Calculated properties

CuIn₂GeO₆ [P1] was studied in r²SCAN, where its formation energy equals -1.55 eV atom⁻¹.
Within r²SCAN+rVV10 shifted to the HSE06 gap, C₁₁H₁₄ClNO₂ [P2₁] is found to have a n(589 nm) at 22° from the a axis of 1.64, a refractive index n along [010] at λ = 589 nm of 1.72 and a RI at 589 nm (42° from the c axis) of 1.83.
Within r²SCAN, Sc₃Ru₃AlGe₂ [P6̄2m] is found to have a reflectance trough wavelength of 510 nm and a reflectance at the dip of 47 %.
Tl3Ce2NpS6 [C2/m] was studied in r²SCAN+rVV10 shifted to the HSE06 gap, where its refractive index n for 589 nm light polarised normal to (001) equals 2.53, its index of refraction for a-polarized light (589 nm) equals 2.66 and its refractive index n along [010] at λ = 589 nm equals 2.66.
Fe₆OF₁₁ [Cm] was studied in r²SCAN+U, where its magnetic moment equals 0.06 μB per atom.
Na₄Ga₃Si₃O₁₂Cl sodalite was studied in r²SCAN shifted to the HSE06 gap, where its long-wavelength index of refraction equals 1.52, its high-frequency dielectric constant equals 2.30, its index of refraction at 589 nm equals 1.53, its constringence equals 61, its photon energy at which the direct absorption coefficient reaches 1 μm⁻¹ equals 6.54 eV and its calculated absorption threshold measured from the band-gap energy equals 0.52 eV.
Within HSE06, rubidium tungstate [C2/m] is found to have a calculated direct band gap of 6.31 eV, a calculated band gap including spin-orbit coupling of 6.17 eV and a calculated spin-orbit-corrected direct band-gap energy of 6.31 eV.
Sr2RuO5 [Pnma] was studied in r²SCAN, where its elastic constant C11 equals 156 GPa, its elastic constant C12 equals 53.6 GPa, its elastic constant C13 equals 67.3 GPa, its elastic constant C22 equals 184 GPa, its elastic constant C23 equals 65.5 GPa and its elastic constant C33 equals 187 GPa.
Al2TiCl8 [P21/c] was studied in r²SCAN+U+rVV10, where its volume equals 25.8 A^3/atom. In the lab, Al2TiCl8 (C2/c) shows a volume of 26.76 Å³/atom (diffraction).
Within HSE06, NaTlPdF6 [P42nm] is found to have a calculated direct band gap of 3.27 eV.
Ti₃Rh₂Pt [Cmmm] was studied in r²SCAN, where its shear modulus μ equals 72.0 GPa, its elastic modulus equals 194 GPa, its Poisson ratio (ν) equals 0.34, its density ρ equals 10.1 g/cm3, its K equals 206 GPa and its elastic anisotropy index Aᵁ equals 0.39.
Y₂PtAuAl₄ [Amm2] was studied in r²SCAN, where its plasma frequency ω_p equals 3.48 eV, its rms electron group velocity at E_F equals 6.15 ×10⁵ m/s, its ρ_0λ product equals 27.1 ×10⁻¹⁶ Ω m², its ω_p,min equals 2.41 eV, its largest intraband plasma frequency equals 4.21 eV and its product of bulk resistivity and mean free path (ρ_0λ) along the optimal axis equals 18.8 ×10⁻¹⁶ Ω m².